Simulation summary

CdZnC4N4S4 [I-4], +2.4% biaxial strain in the (001) plane; DFT-PBEsol; lattice constant a 11.29 Å; lattice constant c 4.477 Å; density 2.385 g/cm³; mean distance to the nearest neighbour 1.460 Å; shortest distance from C to its first shell of neighbours 1.175 Å; longest distance from C to its first shell of neighbours 1.175 Å; vs expt.: unstrained CdZnC4N4S4 (I-4): a = 11.135, c = 4.376 Å (X-ray diffraction)
As2 Ge2 Te5 [P-3m1], ε_biax = -1% in the (0001) plane; rev-vdW-DF2; lattice constant a 4.112 Å; lattice constant c 16.84 Å; density 6.285 g/cm³; mean distance to the nearest neighbour 2.904 Å; shortest distance from Te to its first shell of neighbours 2.849 Å; longest distance from Te to its first shell of neighbours 3.023 Å; vs expt.: unstrained As2 Ge2 Te5 (trigonal, P-3m1): a = 4.084, c = 17.01 Å, density 6.3 g/cm³ (X-ray density)
ordered TiSi0.75Ge0.25 [P2/m]; DFT-PBEsol; lattice constant a 4.288 Å; lattice constant b 3.617 Å; lattice constant c 7.541 Å; density 4.957 g/cm³; mean distance to the nearest neighbour 2.600 Å; β of the conventional cell 93.86 °
ordered In0.5Ga0.5P0.75As0.25 [R3m]; DFT-r2SCAN; lattice constant a 4.046 Å; lattice constant c 39.92 Å; density 4.725 g/cm³; mean distance to the nearest neighbour 2.439 Å
beta-FeB [Pnma], +2.25% uniaxial strain along [010]; DFT-PBE; lattice constant a 5.342 Å; lattice constant b 3.012 Å; lattice constant c 3.977 Å; density 6.919 g/cm³; mean distance to the nearest neighbour 1.968 Å; shortest distance from B to its first shell of neighbours 1.816 Å; vs expt.: FeB (Pnma): a = 5.502, b = 2.948, c = 4.06 Å (300 K, diffraction, on the paper's own axes); unstrained FeB (Pnma): density 6.75 g/cm³
potassium bismuth tin oxide (KBiSn2O6) [P4/mmm]; DFT-PBEsol; lattice constant a 4.054 Å; lattice constant c 8.109 Å; density 7.245 g/cm³; mean distance to the nearest neighbour 2.181 Å
niobium zirconium oxide (Nb3ZrO8) [I-42m], ε_biax = -0.75% in the (110) plane; DFT-PBEsol; lattice constant a 5.020 Å; lattice constant c 10.04 Å; density 6.537 g/cm³; mean distance to the nearest neighbour 2.013 Å; shortest distance from Nb to its first shell of neighbours 1.941 Å; longest distance from Nb to its first shell of neighbours 2.067 Å
cadmium tin zinc oxide (CdSnZn2O4) [Imm2]; DFT-PBEsol; lattice constant a 5.611 Å; lattice constant b 5.666 Å; lattice constant c 8.008 Å; density 5.556 g/cm³; mean distance to the nearest neighbour 2.048 Å